At the PET-OMAD-S (machine-learned potential) level, ordered InSb0.5As0.5 (#123) shows an atomic volume of 25 Å³ per atom.

At the DFT-PBEsol level, Se3Y2 (#164) shows an atomic volume of 26 Å³ per atom.

At the DFT-HSE06 level, ordered In0.75Ga0.25P0.5Sb0.5 (#5) shows an enthalpy of formation of -0.3 eV per atom.

According to DFT-HSE06, Br6CaCsLa (#149) has a calculated band gap of 5.9 eV.

At the DFT-HSE06 level, Y2Ir2In (Immm) (+1.5% biaxial strain in the (100) plane) (remark: without LO-TO splitting) shows a maximum zone-center phonon frequency (no LO-TO splitting) of 194 cm⁻¹.

According to DFT-r2SCAN, ordered LiBaSb0.5As0.5 (#187) has an atomic volume of 30 Å³ per atom.

At the DFT-HSE06 level, MgZn3Se3Te (Amm2) (+3% biaxial strain in the (001) plane, other dimensions held) shows a calculated min. direct gap of 1.997 eV.

At the DFT-r2SCAN level, GeS2 (I-42d) (at 6 GPa) shows a lattice parameter along the a axis of 5.052 Å, a lattice parameter c of 9.478 Å, a density ρ of 3.755 g/cm³, a mean distance to the closest neighbouring atom of 2.202 Å, a d_min(Ge–first shell) of 2.202 Å and a distance from germanium to the furthest atom in its first coordination sphere of 2.202 Å. Experimentally, GeS2 (I-42d) at ambient pressure has a = 5.48, c = 9.143 Å (diffraction). Experimentally, GeS2 (orthorhombic, Fdd2) at ambient pressure has a density of 2.94 g/cm³ (single crystal).

According to DFT-r2SCAN, zinc-blende GaN (-1.6% isotropic strain within the (001) plane) has an E(ε) − E(0) of 5.207 meV/atom and a direction-averaged in-plane stress σip (positive for tension) of -4.589 GPa.

At the HISS level, SnPb3STeSe2 (Pmm2) (remark: doubtful: it includes the strain energy of another functional's geometry) shows a ΔH_mix relative to SnPb3STe3 (Pmm2) and SnPb3SSe3 (Pmm2) of 7.778 meV/atom.

At the PET-OMat-S+D3(BJ) (machine-learned potential) level, Zn3CdTe4 (P-43m) shows an atomic volume of 30 Å³ per atom.

According to EAM (force field), WTi5 (R32) has an elastic stiffness constant C44 of 39.32 GPa, a Voigt-Reuss-Hill Poisson ratio ν_VRH of 0.347, a longitudinal wave velocity of the polycrystalline aggregate of 5.185 km/s, a shear sound speed (polycrystalline) of 2.510 km/s and a Debye temperature from elastic wave velocities of 322.0 K.

According to DFT-PBEsol, Ge2Ir2Sr (#139) has an ab-plane electron-phonon resistivity at 300 K of 25.09 uOhm cm, a phonon-limited resistivity along the c axis at 300 K of 11.46 uOhm cm, an electron-phonon coupling strength λ of 0.235 and an electron MFP at 300 K of 12.47 nm.

At the DFT-HSE06 level, HgKNaTe (#216) shows an atomic volume of 32 Å³ per atom.

According to PET-OMat-S (machine-learned potential), AuCuIn (#74) has an enthalpy of formation of -0.1 eV per atom.

According to r²SCANh+SOC, BaSrSe2O6 (R-3) has a calculated band gap of 5.5 eV.

At the PET-OMat-S (machine-learned potential) level, ordered AgCdInTe0.5Se2.5 (#1) shows a lowest zone-center optical phonon frequency (negative if imaginary) of 26.48 cm⁻¹.

At the r²SCAN-L level, Pb6CdTe7 (I4/mmm) shows a me* of 0.22 m0.

According to MVS, In2At3 (I41/amd) (remark: doubtful: the k-mesh, or the interpolation on it, may be too coarse) has a density of electronic states g(E) within roughly 0.2 eV on either side of the Fermi level of 0.222 states/eV per atom.

According to HSE12s, LaMnSi2 (Cmcm) has a density of electronic states g(E) within roughly 0.2 eV on either side of the Fermi level of 0.288 states/eV per atom, a spin polarisation near the Fermi level of -8.39 % and a highest spin moment of any atom of 4.369 Bohr magnetons. Measurements on it find an ordered moment of 2.07 μB (TbFeSi2 type, for Mn, neutron diffraction).

At the SCAN level, ordered In0.25Ga0.5Al0.25As (#160) shows an atomic volume of 24 Å³ per atom.

At the DFT-r2SCAN level, CuRh2Pt (I4/mmm) (on the lattice of IrRh2Pt) shows a ρλ perpendicular to the c-axis of 8.265 10⁻¹⁶ Ω m² and a product of resistivity and electron mean free path along the c direction of 15.49 10⁻¹⁶ Ω m².

At the DFT-PBEsol level, diamond (C) (uniaxial strain ε = +2.4% along [111]) shows an E(ε) − E(0) of 11.39 meV/atom and a stress along the uniaxial loading direction (positive for tension) of 26.93 GPa.

At the PET-OMAD-S (machine-learned potential) level, BeHgMgS3 (#44) (-3% isotropic strain within the (001) plane) shows an E(ε) − E(0) of 8.842 meV/atom and a direction-averaged in-plane stress σip (positive for tension) of -2.399 GPa.

According to HSE06+D3(BJ), HfZrPtSe6 (P3m1) (+1.12% shear strain between [11-20] and [1-100]) has an E(ε) − E(0) of 0.514 meV/atom and a σ_shear of 0.639 GPa.

According to DFT-r2SCAN, GaAl4N5 (Immm) (at 6 GPa) (remark: without LO-TO splitting) has a maximum zone-center phonon frequency (no LO-TO splitting) of 821 cm⁻¹.

According to HLE16, CdO6SeSn (#149) (remark: doubtful) has a hole conductivity effective mass (directional harmonic mean) of 5.962 m0.

At the GW (G₀W₀@PBE) level, CaSnF6 (P312) (at 16 GPa) shows a calculated min. direct gap of 9.784 eV.

At the DFT-PBEsol level, GaIn2P2Sb (#156) shows a lowest zone-center optical phonon frequency (negative if imaginary) of 34.30 cm⁻¹.

At the TM level, rock-salt SZn (#225) shows an atomic volume of 16 Å³ per atom. Experimentally, SZn (P63mc) has a volume of 19.81 Å³/atom (diffraction).

At the DFT-PBEsol level, CGe2Pt3Ti3 (#119) shows a hole conductivity effective mass (directional harmonic mean) of 0.579 m0, an isotropic shear modulus μ (Hill approximation) of 38.69 GPa, an E_VRH of 108.0 GPa, an elastic stiffness constant C11 of 253.9 GPa and an elastic stiffness constant C12 of 101.5 GPa.

At the r²SCAN+D3(BJ)-ATM level, HfO4Sr2 (#55) (+1.5% isotropic strain within the (001) plane) shows a calculated min. direct gap of 3.979 eV.